Calculated properties

We ran LDA on LaInSe2 (lanthanum indium selenide) in R3m, no. 160 and found that its calculated Eg^dir is 1.569 eV.

We ran AK13 on FrBrCl in C2/m, no. 12 and found that its average high-frequency dielectric constant is 2.815 and its n∞ (orientational average) is 1.678.

When In2Al3P3As2 in R3m, no. 160 is calculated with PBEsol, the ΔHf is -0.4 eV per atom.

When WRuIrRh in F222 is calculated with LDA, the mean density of states in a window of roughly ±0.4 eV centred on EF is 0.807 states/eV per atom.

We ran WC on L12 Pt3In in Pm-3m, no. 221 and found that its mean density of states in a window of roughly ±0.2 eV centred on EF is 0.761 states/eV per atom and its ⟨vF⟩ is 3.924 10⁵ m/s.

We ran SevenNet-0 (machine-learned potential) on In2GaN3 (indium gallium nitride) in Pm, no. 6 and found that its bulk modulus K is 127 GPa.

When intermetallic NiSn in P63/mmc, no. 194 is calculated with PET-OMat-S (machine-learned potential), the average volume per atom is 17 Å³ per atom. In experiments on it, the volume is 18.18 Å³/atom (diffraction).

We ran PBEsol on tetragonal YNbO4 (-1.5% uniaxial deformation along [001]) and found that its average volume per atom is 12 Å³ per atom. In experiments on unstrained YNbO4 (C2/c), the volume is 12.22 Å³/atom (diffraction).

We ran optB88-vdW on Li2InRhO4 (lithium indium rhodium oxide) in P2/m, no. 10 and found that its calculated Eg^dir is 1.212 eV.

When CaHfO3 (calcium hafnium oxide) in Imma, no. 74 is calculated with LDA, the calculated E_gap is 4.0 eV.

When Ra4AsP3H4 in R3m, no. 160 is calculated with PBEsol, the average electron effective mass is 0.48 m₀.

When Hg4SiGe3Te4 in P3m1, no. 156 ((0001) plane strained biaxially by -1.5%) is calculated with v2-sregTM, the mean density of states in a window of roughly ±0.4 eV centred on EF is 0.226 states/eV per atom.

We ran PET-OMat-S (machine-learned potential) on Ti2ZnN (titanium zinc nitride) in R-3m, no. 166 and found that its average volume per atom is 13 Å³ per atom.

We ran LDA on Ca5OSe4 in I-4m2, no. 119 and found that its average volume per atom is 28 Å³ per atom.

When ZrTa2C (zirconium tantalum carbide) in Cmmm, no. 65 is calculated with vdW-DF-cx, the mean density of states in a window of roughly ±0.2 eV centred on EF is 0.499 states/eV per atom and the ⟨vF⟩ is 3.725 10⁵ m/s.

We ran PBEsol on V3Si2Ge4 in C2, no. 5 and found that its ΔHf is -0.4 eV per atom.

When YSc2InN (yttrium scandium indium nitride) in P4/mmm, no. 123 (+1.5% uniaxial deformation along [110]) is calculated with PBEsol, the softest optical mode frequency at q = 0 (negative if unstable) is 112.4 cm⁻¹.

When TaRuGe (tantalum ruthenium germanide) in P-6m2, no. 187 is calculated with PET-MAD-S 1.6 (machine-learned potential), the C44 is 29.14 GPa, the Poisson's ratio from the Hill-averaged bulk and shear moduli is 0.382, the polycrystalline longitudinal elastic wave velocity vl is 4.518 km/s, the transverse wave speed cT in a polycrystalline solid is 1.973 km/s and the elastic Debye temperature θD is 267.4 K.

We ran HSE06 on intermetallic YScTa in I4mm, no. 107 and found that its calculated E_gap is 0.0 eV.

We ran GW (G0W0 from PBE) on CsRbHCl in R3m, no. 160 ((0001) plane strained biaxially by +0.8%) and found that its calculated Eg^dir is 5.731 eV.

When CaCdSi (calcium cadmium silicide) in P4/nmm, no. 129 is calculated with HSE06, the average volume per atom is 23 Å³ per atom.

When Zn2CdTeO6 in R3, no. 146 is calculated with PBEsol+D3, the average volume per atom is 11 Å³ per atom.

When Ti2PtAuIn2 in P-6m2 is calculated with MACE-MPA-0 (machine-learned potential), the C44 is 20.89 GPa, the Poisson's ratio from the Hill-averaged bulk and shear moduli is 0.388, the polycrystalline longitudinal elastic wave velocity vl is 3.654 km/s, the transverse wave speed cT in a polycrystalline solid is 1.564 km/s and the elastic Debye temperature θD is 200.4 K.

We ran HSE06 on BaMgNF in P4/nmm, no. 129 and found that its calculated E_gap is 3.5 eV.